crystal	symmetry	system	theory	remark	result	experimental value
15R-ZnS	-	uniaxial strain ε = -1.2% along [11-20]	GGA-PBE	-	volume 20.6 Å³/atom	unstrained ZnS (15-layer polytype, R3m): volume = 19.85 Å³/atom (diffraction)
antiperovskite Sc3BPb	-	-	GGA-PBE	-	bulk modulus 79 GPa	-
Pd4FePt3	I4/mmm	-	EAM (force field)	without LO-TO splitting	highest zone-center phonon 231 cm-1	-
hcp Re	P63/mmc	-	GGA-PBEsol	-	density of states within about 0.2 eV of the Fermi level 0.848 states/eV per atom; mean Fermi velocity 5.530 10⁵ m/s	-
SiBr4	P2_1/c	pressure: 1.5 GPa	rev-vdW-DF2	doubtful	hole mass (harmonic mean over directions) 1.796 m_e	-
Ca2PbSnO6	P4/mmm	-	SevenNet-l3i5 (machine-learned potential)	-	lowest optical phonon at the zone centre (negative if imaginary) -178.4 cm⁻¹	-
NbSe2	-	sheet, +1.5% uniaxial strain in its plane, at right angles to a shortest lattice vector, other dimensions held	r²SCAN	-	density of states within about 0.2 eV of the Fermi level 0.914 states/eV per atom	-
Pb2ZrHfO6	R3m	-	SevenNet-0 (machine-learned potential)	-	bulk modulus 121 GPa	-